Computed values

Task: estimate the HSE06 hybrid DFT result for V3NiS6 [R-3] (remark: doubtful).
Answer: calculated Eg 0.00 eV

Measurements on Mn2P (P-62m) find a band gap of 0 eV (a metal, no gap).
Task: estimate the PBEsol+DMFT result for Mn2P [I4/mcm].
Answer: calculated Eg 0.00 eV

Q: What does DFT (PBEsol) give for GaAl4PAs4 [Imm2]?
A: The V/N is 22.4 Å^3/atom.

Task: estimate the SevenNet-l3i5 (machine-learned potential) result for Ti4Co2AgIn4 [P2/m].
Answer: V/N 18.0 Å^3/atom

Q: What does PBEsol+D3(BJ) give for Cu2ZnGeS2Te2 [C2] (+2.4% equibiaxial strain in (001))?
A: The energy relative to the unstrained structure is 7.994 meV/atom and the average in-plane stress (σxx + σyy)/2 (tensile > 0) is 2.358 GPa.

Task: estimate the PET-OMat-S (machine-learned potential) result for FePt2Co [Pmmm].
Answer: lowest Γ-point phonon frequency excluding acoustic modes (imaginary reported as negative) 95.96 cm⁻¹

Q: What does HSE06 hybrid DFT give for Pb2NbIrO6 [Fm-3m]?
A: The V/N is 12.8 Å^3/atom.

When unstrained KNiF3 (perovskite, Pm-3m) is measured, the ordered moment is 1.9 μB (for Ni, neutron diffraction).
Task: estimate the DFT (PBEsol) result for perovskite KNiF3 [Pm-3m] (+1.5% biaxial (001) strain at constant perpendicular cell length).
Answer: largest atomic spin magnetic moment 1.515 μ_B, energy relative to the unstrained structure 2.782 meV/atom and average in-plane stress (σxx + σyy)/2 (tensile > 0) 2.946 GPa